At the PBEsol level, WPtCd in P4/nmm, No. 129 (under biaxial strain of -1.5% in the (001) plane) shows a volume per atom of 16.3 Å³/atom.
According to HISS, La3YAg4Te8 in P1, No. 1 has a volume per atom of 32.5 Å³/atom.
According to HSE06, SrPbMgO2ICl in Cm, No. 8 has a volume per atom of 23.8 Å³/atom.
At the r2SCAN level, HfVZn in P4/nmm, No. 129 shows a volume per atom of 16.6 Å³/atom.
When ZrN (Fm-3m) is measured, the volume is 11.99 Å³/atom (diffraction). At the r2SCAN level, ZrN in P-62m shows a volume per atom of 13.2 Å³/atom.
At the SOGGA level, Mo2VN3 in Amm2 shows a volume per atom of 9.3 Å³/atom.
Experimentally, unstrained Cu3AsS4 (Pmn21) has a volume of 18.37 Å³/atom (diffraction). According to PBEsol, orthorhombic Cu3AsS4 (under biaxial strain of -0.5% in the (100) plane) has a volume per atom of 17.6 Å³/atom.
According to r2SCAN+D3(BJ), HfPt2SSe5 in P3m1, No. 156 has a volume per atom of 22.2 Å³/atom.